DFT results

Calculations on Ag4NaBr5 in No. 12 with GFN1-xTB (tight binding) yield a shear modulus (Hill average) of 10.09 GPa and a Young's modulus (Hill average) of 28.16 GPa.
With PET-MAD-S 1.6 (machine-learned potential), we obtain for HfSiC2 in P63mc an elastic constant C44 of 42.29 GPa, a Poisson's ratio (Hill average) of 0.308, a longitudinal speed of sound in a polycrystal of 5.918 km/s, a transverse speed of sound in a polycrystal of 3.117 km/s and an elastic Debye temperature of 440.0 K.
With PBEsol, we obtain for a sheet of Bi3SbS6 (remark: doubtful) an ionization energy of 6.07 eV.
Calculations on LaScAl2O6 in Imm2 (at 4.5 GPa) with PBEsol yield a lowest optical phonon at the zone centre (negative if imaginary) of -128.5 cm⁻¹, a mean electronic relative permittivity of 4.629 and a long-wavelength refractive index (mean over directions) of 2.151.
Calculations on wurtzite InN in P63mc (+1.5% uniaxial strain along [1-100]) with GFN1-xTB (tight binding) yield an energy relative to the unstrained cell of 1.019 meV/atom and a uniaxial stress, positive in tension of 1.257 GPa.
With PBEsol, we obtain for NbTaScYO8 in No. 3 (-3.6% uniaxial strain along [001]) a volume of 11.8 Å³/atom.
Calculations on Al5B2N7 in No. 160 with SCAN yield a theoretical smallest direct gap of 4.423 eV.
With PBEsol, we obtain for a 2D form of GaTe (gallium(II) telluride) (remark: without LO-TO splitting) a top optical phonon of 288 cm-1.
With PET-MAD-S 1.6 (machine-learned potential), we obtain for Y4PS3 in No. 221 an energy of formation of -2.23 eV/atom.
With PBE+D3(BJ), we obtain for Ti3S2Se4 in P-3m1 an energy of formation of -1.22 eV/atom.
With EAM (force field), we obtain for Pd3Pt3Fe2 in No. 99 a lowest optical phonon at the zone centre (negative if imaginary) of 88.87 cm⁻¹.
With WC, we obtain for ZrTi4V2N7 in R3m (+2% biaxial strain in the (0001) plane) a density of states within about 0.4 eV of the Fermi level of 0.565 states/eV per atom.
With rSCAN, we obtain for AlPO4 in Pnma (remark: doubtful: it includes the strain energy of another functional's geometry) an energy of formation of -2.88 eV/atom. Measurements on AlPO4 (phase not stated) find a formation enthalpy of -1733.8 kJ/mol (single crystal, 298 K).
Calculations on vulcanite copper(II) telluride in No. 59 with r2SCAN+D3(BJ) yield an energy of formation of -0.06 eV/atom. Measurements on CuTe (Pmmn) find a formation enthalpy of -23.6 kJ/mol (powder, 298 K, emf).
Calculations on AlGa2In3P6 in No. 8 with r2SCAN yield a shortest distance from Ga to its first shell of neighbours of 2.353 Å and a longest distance from Ga to its first shell of neighbours of 2.432 Å.
With PET-OMAD-S (machine-learned potential), we obtain for CuSn in R-3m a volume of 18.2 Å³/atom. When CuSn (P63/mmc) is measured, the volume is 19.33 Å³/atom (diffraction).
Calculations on Sn3Si in P-6m2 with PBEsol yield a volume of 30.6 Å³/atom.
With GLLB-SC, we obtain for SnGeO4 in No. 65 (+2% biaxial strain in the (001) plane) a theoretical smallest direct gap of 2.235 eV.
With r2SCAN+D3(BJ), we obtain for ReSSe in No. 164 (+3% biaxial strain in the (0001) plane) a strain normal to the (0001) plane of -2.725 %.
Calculations on LiYS2O8 in No. 38 (at 15 GPa) with PBE0@PBE yield a theoretical smallest direct gap of 8.585 eV.
With PBE, we obtain for CsLi3O2 in P-3m1 (remark: doubtful) a lattice constant c of 5.352 Å.
With EAM (force field), we obtain for Cu2AgNi in No. 119 a volume of 13.3 Å³/atom.
With LDA, we obtain for ReNbSe4 in No. 187 a density of states within about 0.2 eV of the Fermi level of 0.754 states/eV per atom.
Calculations on NbTiN2 in No. 123 (on the lattice of HfTiN2) with PBE yield a density of states within about 0.4 eV of the Fermi level of 0.506 states/eV per atom.
Calculations on CdMgS2 in No. 156 (at 2 GPa) with LDA (remark: without LO-TO splitting) yield a top optical phonon of 358 cm-1.
With LDA, we obtain for MoB (molybdenum monoboride) in No. 141 (-1.2% biaxial strain in the (110) plane) a lattice constant a of 3.081 Å, a lattice constant c of 16.63 Å, a density of 8.985 g/cm³, a mean distance to the nearest neighbour of 2.054 Å, a shortest distance from B to its first shell of neighbours of 1.841 Å and a longest distance from B to its first shell of neighbours of 1.841 Å. When unstrained MoB (tetragonal, I41/amd) is measured, a = 3.1, c = 16.97 Å. When unstrained MoB (α, I41/amd) is measured, the density is 8.8 g/cm³.
Calculations on In4SbBi3 in No. 38 (+1.6% uniaxial strain along [010]) with PBEsol yield a longest distance from Sb to its first shell of neighbours of 3.052 Å and a mean transverse strain of -0.704 %.
Calculations on a 2D form of PbHfPBr with HSE06 yield a theoretical band gap of 0.00 eV.
With LDA, we obtain for AsAlNSb in No. 156 a volume of 19.8 Å³/atom.
With PBE, we obtain for Pd2EuAs2 in No. 123 an energy of formation of -0.78 eV/atom.
Calculations on double perovskite OsCaBa2O6 with WC (remark: not the ground state) yield a net moment of 0.15 μB/atom.
Calculations on MnSc2SiN4 in No. 187 with PBE yield a density of 4.030 g/cm³, a mean distance to the nearest neighbour of 1.985 Å, a lattice constant a of 3.549 Å, a lattice constant c of 8.649 Å and a mean distance from the Mn site to its 3 nearest neighbours of 2.049 Å.